orthorhombic lanthanum rhodium oxide / BEEF-vdW / cell volume per atom 13.0 Å3/atom; vs experiment: volume = 12.43 Å³/atom (294 K, diffraction)
Cl2 Nb1 S2 (space group C2/m, No. 12) / rev-vdW-DF2 / cell length a 6.248 Å / unit-cell parameter b 11.116 Å / c-axis lattice parameter 6.660 Å / unit cell parameter beta 110.88 degrees; vs experiment: a = 6.278, b = 11.091, c = 6.693 Å (crystal structure determination, on the paper's own axes)
rock-salt potassium iodide / r2SCAN+rVV10 / optical dielectric constant 2.80; vs experiment: electronic permittivity = 2.7
lithium triniobate (space group P2₁/c, No. 14) / HSE06 / computed minimum direct band gap 4.79 eV; vs experiment: band gap = 3.76 eV (powder, diffuse reflectance)
intermetallic NbCo₃ (space group P6₃mc, No. 186) / r2SCAN / cell length a 4.724 Å / c-axis lattice parameter 15.598 Å
γ′-tetrairon mononitride / r2SCAN+D4 / cell volume per atom 10.8 Å3/atom; vs experiment: Fe4N (P-43m): volume = 10.89 Å³/atom (diffraction)
Bi2 I4 O13 (space group P2₁2₁2₁, No. 19) / BLYP / computed band gap 3.17 eV
cubic lithium iodide / r2SCAN / heat of formation -1.37 eV/atom; vs experiment: formation enthalpy = -271 kJ/mol, or -1.4 eV/atom (cubic)
rutile titanium(IV) oxide / LDA / optical dielectric constant 7.93; vs experiment: electronic permittivity = 7.3 (rutile, square of refractive index)
rock-salt MnO (space group Fm-3m) / rVV10 / spin magnetic moment μS on the manganese atom 4.03 μ_B; vs experiment: ordered moment = 4.58 μB (for Mn)
α-hafnium metal / LDA / cell volume per atom 20.8 Å3/atom; vs experiment: volume = 22.38 Å³/atom (diffraction)
B1 Li1 O3 Sr1 (space group P2₁/c, No. 14) / r2SCAN+rVV10 / cell length a 6.274 Å / unit-cell parameter b 6.782 Å / c-axis lattice parameter 7.410 Å / unit cell parameter beta 120.45 degrees; vs experiment: a = 6.476, b = 6.684 Å (diffraction, on the paper's own axes)
WCl6 (space group R-3) / HSE06 / cell length a 6.830 Å / c-axis lattice parameter 18.209 Å; vs experiment: a = 6.1, c = 16.71 Å (α)
monoclinic silver orthovanadate / r2SCAN+D3 / cell volume per atom 14.1 Å3/atom; vs experiment: volume = 14.58 Å³/atom (100 K, diffraction)
K3Ta2AsS11 (space group Cc) / HSE06 / computed band gap 2.82 eV; vs experiment: optical gap = 2.21 eV (powder, electronic absorption spectroscopy)
orthorhombic dicobalt silicide / BEEF-vdW / cell volume per atom 10.8 Å3/atom; vs experiment: volume = 10.89 Å³/atom (diffraction)
barium erbium zinc oxide (BaEr₂ZnO₅) (space group Pnma, No. 62) / PBEsol / cell volume per atom 13.2 Å3/atom; vs experiment: volume = 13.72 Å³/atom (diffraction)
half-Heusler LuPtBi / LDA / heat of formation -1.01 eV/atom
C1 Ge1 V2 (space group P6₃/mmc, No. 194) / HSE06 / cell length a 2.992 Å / c-axis lattice parameter 11.830 Å; vs experiment: a = 3.003 Å (powder, X-ray diffraction)
L21 Ru₂VSi / PBEsol (remark: in its own antiferromagnetic order) / magnetic moment per atom 0.00 μB per atom
full-Heusler Co₂TiSn / BEEF-vdW / heat of formation -0.35 eV/atom; vs experiment: formation enthalpy = -154 kJ/mol (powder, 298 K, high-temperature direct synthesis calorimetry)
Fe2MnSi (space group Fm-3m) / r2SCAN / cell volume per atom 10.8 Å3/atom; vs experiment: volume = 10.92 Å³/atom (diffraction)
barium thorium selenide (Ba₃ThSe₇) (space group Imm2, No. 44) / HSE06+D3 / computed minimum direct band gap 1.71 eV
rock-salt ytterbium(II) sulfide / r2SCAN-L (remark: without LO-TO splitting) / top zone-centre optical mode 222 cm-1; vs experiment: zone-centre TO phonon = 195 cm⁻¹ (300 K)
Cr2AlC MAX phase (space group P63/mmc) / r2SCAN / Poisson's ratio of a randomly oriented polycrystal 0.186 / C11 349 GPa / C12 68.3 GPa / C13 83.5 GPa / C33 346 GPa / C44 129 GPa; vs experiment: Poisson's ratio = 0.2
cadmium orthosilicate (space group Fddd, No. 70) / PBE / shear modulus (isotropic average) 38.6 GPa / Young's modulus of a randomly oriented polycrystal 104 GPa / Poisson's ratio of a randomly oriented polycrystal 0.341 / C11 158 GPa / C12 53.9 GPa / C13 120 GPa
BaTe4O9 (space group C2/c) / PBE+D3 / heat of formation -1.40 eV/atom
trinickel diborate (space group Pnnm, No. 58) / HSEsol / cell length a 4.416 Å / unit-cell parameter b 5.335 Å / c-axis lattice parameter 8.225 Å; vs experiment: a = 4.459, b = 5.396, c = 8.297 Å (diffraction, on the paper's own axes)
potassium gallium tin selenide (KGaSnSe₄) (space group I222, No. 23) / SCAN / heat of formation -0.78 eV/atom
CuAl2-type Zr₂Ni / rev-vdW-DF2 / heat of formation -0.36 eV/atom; vs experiment: formation enthalpy = -93.5 kJ/mol (by direct synthesis calorimetry)
full-Heusler Pd₂HfGa / BEEF-vdW / cell volume per atom 16.8 Å3/atom
Ga4 Ge1 Pb4 S12 (space group P4̄2₁c, No. 114) / r2SCAN / computed minimum direct band gap 2.78 eV; vs experiment: band gap = 2.35 eV (optical spectrum)